compound  space group  case  theory  remark  ω_max(Γ) [cm^-1]  measured
NbRu3Si4  R3, #146  -  SevenNet-l3i5 (machine-learned potential)  without LO-TO splitting  383  -
Ta2Ru  I4/mmm, #139  -  DFT-HSE06  without LO-TO splitting  216  -
Co4Ga3Ge  P4/mmm, #123  uniaxial strain ∥ [110]: +1%  PET-OMat-S (machine-learned potential)  without LO-TO splitting  234  -
Ti4IrAg  P4/mmm, #123  at 8 GPa  DFT-PBEsol  without LO-TO splitting  361  -
PtPdAgSb  F-43m, #216  -  SevenNet-0 (machine-learned potential)  without LO-TO splitting  118  -
Sr4GeSe5  I4, #79  at the lattice parameters of Ca4GeSe5  DFT-r2SCAN  without LO-TO splitting  207  -
ScBiSb2Se2Te4  Pm, #6  ε_biax = +1% in the (010) plane  r2SCAN+D3(BJ)  without LO-TO splitting  232  -
1T-HfS2  -  ε_biax = +0.5% in the (0001) plane  rev-vdW-DF2  without LO-TO splitting  323  unstrained HfS2 (1T, P-3m1): highest zone-centre phonon 340.2 cm⁻¹ (300 K, Raman scattering)
zinc blende AlAs  F-43m, #216  uniaxial strain ∥ [110]: +3%, transverse dimensions constant  DFT-r2SCAN  without LO-TO splitting  351  unstrained AlAs (zinc blende, F-43m): highest zone-centre phonon 363 cm⁻¹ (Raman)
Au2HgSiS2Se2  C2, #5  at the lattice parameters of Ag2HgSiS2Se2  DFT-PBEsol  without LO-TO splitting  464  -
rock salt TiC  Fm-3m, #225  uniaxial strain ∥ [111]: +1%  GFN1-xTB (tight binding)  without LO-TO splitting  379  -
Al5As2Sb3  Imm2  -  DFT-r2SCAN  without LO-TO splitting  352  -